Simulation summary

Q: What does PET-OMAD-S (machine-learned potential) give for a Be-for-Si substitution (BeSi) (site 2 of 2) in monoclinic SiSe2 (P21/c) (1/8 substitution) (remark: doubtful: it includes the strain energy of another functional's geometry)?
A: The substitution energy is 0.97 eV.

Task: estimate the r2SCAN result for a neutral vacancy on the In sublattice (VIn) (12-fold site) in tetragonal Zr4MoIn3 (P4/mmm) (32-site supercell).
Answer: average outward movement of the atoms coordinating the defect site -0.046 angstrom and largest displacement magnitude among host-lattice atoms 0.130 angstrom

Task: estimate the PET-MAD-S 1.6 (machine-learned potential) result for a neutral vacancy on the As sublattice (VAs) (site 5 of 8) in monoclinic In5Al3As8 (Cm) (32-atom supercell, referenced to the pure elements).
Answer: formation energy 3.07 eV

Task: estimate the TM result for the (110) surface of Ag2O3 (Fdd2) (16.2 Å film).
Answer: ionization potential 6.17 eV

Q: What does PET-MAD-S 1.6 (machine-learned potential) give for the (001) surface of Zr5Se4 (I4/m) (3.6 Å film)?
A: The surface energy per unit area is 1.29 J/m^2.

Q: What does HSE06 give for monoclinic Mg7In2Ga2(100) surface (C2/m) (film thickness 3.4 Å)?
A: The calculated band gap is 0.00 eV.

Q: What does MACE-MPA-0 (machine-learned potential) give for a Ge-for-Ga substitution (GeGa) (site 1 of 2) in orthorhombic Ga4Al3P7 (Imm2) (1/8 substitution)?
A: The substitution energy is 1.27 eV.

Q: What does r2SCAN give for a neutral Fe vacancy (site 2 of 2) in LaFe2Si (R3m) (32-atom cell) (remark: doubtful)?
A: The total magnetic moment per cell is 28.95 μ_B.

Task: estimate the PBEsol result for trigonal ZrNbCAs(11-20) surface (P-3m1) (film thickness 5.0 Å).
Answer: work function φ 3.96 eV

Task: estimate the r2SCAN result for tetragonal Cu2O(101) surface (P43212) (film thickness 7.0 Å) (remark: doubtful: the cells may differ in a second way, such as a distortion that only some of them made, so their differences needn't come from the stated change).
Answer: ionization potential 5.02 eV
Experiment gives Cu2O (Pn-3m) an ionisation energy of 5.4 eV.

Task: estimate the PBEsol result for trigonal BaCaZn2Ga2 (P-3m1).
Answer: D(E) averaged from about 0.4 eV below to about 0.4 eV above E_F 0.522 states/eV per atom

Task: estimate the r²SCAN+SOC result for the (100) surface of Ta3Al2 (P4/mbm) (10.4 Å film).
Answer: work function φ 4.31 eV

Task: estimate the r2SCAN result for rhombohedral Ta2NbWC3(11-20) surface (R3m) (film thickness 6.2 Å).
Answer: average nearest-neighbor distance 2.066 angstrom, slab thickness d between the centres of the outermost atoms 4.758 angstrom and closest atom–atom distance 1.977 angstrom

Task: estimate the SevenNet-l3i5 (machine-learned potential) result for a neutral Ti-on-Ru antisite (next to 2 Al and 6 Ti) in Ti2Ru3RhAl2 (Pmm2) (32-atom cell, from the pure elements).
Answer: formation energy 1.27 eV

Q: What does PET-OMat-S (machine-learned potential) give for a neutral vacancy on the Cd sublattice (VCd) (site 2 of 2) in monoclinic MgCd2Zn3O6 (Pm) (24-atom supercell, referenced to the pure elements)?
A: The formation energy is 4.46 eV.

Task: estimate the HSE06 result for monoclinic Hf3CoGa3(100) surface (C2/m) (film thickness 9.3 Å).
Answer: work function φ 3.84 eV

Task: estimate the HSE06 result for rhombohedral RbSnCl3 (R-3).
Answer: calculated maximum bandgap in the neighbourhood of the Fermi energy 4.682 eV and calculated ε(lowest unoccupied) − ε(highest occupied) 4.682 eV

Q: What does rVV10 give for a 2D form of trigonal As2Se3 (P-3m1) (3-layer slab)?
A: The hole effective mass (harmonic mean over directions) is 0.446 mₑ.

Task: estimate the PBEsol result for SrPtZn (P-62m).
Answer: formation energy -0.61 eV/atom

Q: What does vdW-DF2 give for a neutral vacancy on the Ag sublattice (VAg) in orthorhombic CaAgBi (Cmc21) (24-atom supercell, referenced to the pure elements) (remark: doubtful: it includes the strain energy of another functional's geometry)?
A: The formation energy is -0.32 eV.

Task: estimate the r2SCAN result for orthorhombic CsPO2H2(010) surface (Pnma) (film thickness 9.9 Å).
Answer: ionization potential 5.69 eV

Q: What does r²SCAN+rVV10 give for monoclinic Mn2CoO6 (C2/m) (remark: not the ground state)?
A: The largest local spin magnetic moment μ_spin is 2.686 μ_B.

Q: What does r2SCAN give for tetragonal Fe2CoB2(101) surface (P4/mbm) (film thickness 3.8 Å)?
A: The magnetic moment per atom is 1.38 μB per atom.

Task: estimate the optB88-vdW result for eta-Mn3N2.
Answer: D(E) averaged from about 0.4 eV below to about 0.4 eV above E_F 0.560 states/eV per atom and largest local spin magnetic moment μ_spin 3.127 μ_B
As measured, it has an ordered moment of 3.4 μB (for Mn, 11 K, neutron powder diffraction).